compound & symmetry & system & functional & remark & result & experiment \\
\hline
Na2CaBr4 & C2/m & - & PBEsol & - & bulk modulus B0 17 GPa & - \\
TaSn2S3Se3 & Cm & - & HSE06+D3(BJ) & doubtful: it includes the strain energy of another functional's geometry & E_form -0.6 eV per atom & - \\
SrSnS2 & Pmc21 & O-for-S substitution (O_S) (next to 4 Sn and 2 Sr), substituted fraction x = 1/16 & PBEsol & - & substitution energy E_sub -0.9 eV & - \\
CaAuSb & - & thin film exposing the (10-10) face, with a thickness of about 8 Å & WC & - & CBM depth below vacuum 4.2 eV & - \\
1T-HfS2 & - & Pt-for-Hf substitution (Pt_Hf), substituted fraction x = 1/9 & HSE06 & - & theoretical largest Eg near the Fermi energy 1.958 eV; theoretical E_gap (HOMO-LUMO) 1.958 eV & undoped HfS2 (P-3m1): band gap 1.7 eV \\
B2 NpTe (110) surface & - & 13.1 Å thick film & PBEsol & - & average nearest-neighbor distance ⟨dNN⟩ 3.150 Å; z_max − z_min of the slab's atomic positions 10.80 Å; min. internuclear distance 3.076 Å & - \\
YCuZn & P31m & Cd-for-Zn substitution (Cd_Zn), substituted fraction x = 1/9 & vdW-DF & - & average DOS within approximately ±0.4 eV of the Fermi level 0.715 states/eV per atom & - \\
Cu3BiSe4 (110) surface & Pmn21 & 10.4 Å thick film & HSE06 & - & work function Φ 5.3 eV & - \\
ordered In0.25Al0.75P & R3m & - & vdW-DF-cx & - & theoretical largest Eg near the Fermi energy 1.133 eV; theoretical E_gap (HOMO-LUMO) 1.133 eV & - \\
LaAuS2 & Pnnm & Te-for-S substitution (Te_S), substituted fraction x = 1/16 & WC & doubtful: it includes the strain energy of another functional's geometry & substitution energy E_sub 1.4 eV & - \\
Mg6MnGa2 & P-62m & - & r2SCAN & not the ground state & magnetization M 0.4 μB/atom & - \\
ScCo2ZnGe2 & P-3m1 & Cd-for-Zn substitution (Cd_Zn), substituted fraction x = 1/6 & r²SCAN+rVV10 & - & substitution energy E_sub 1.4 eV & - \\
CuRhAl3 & P3m1 & - & PET-OMat-S (machine-learned potential) & - & average volume per atom 15 Å^3/atom & - \\
NaSnF2Cl & P21/m & - & HISS & - & electron effective mass 0.77 m₀ & - \\
CdGeBr4 & C2/m & - & N12 & doubtful: it includes the strain energy of another functional's geometry & E_form -0.7 eV per atom & - \\
Sn2Si5 (001) surface & C2/m & H-terminated 9.2 Å slab & r2SCAN & - & CBM depth below vacuum 3.9 eV & - \\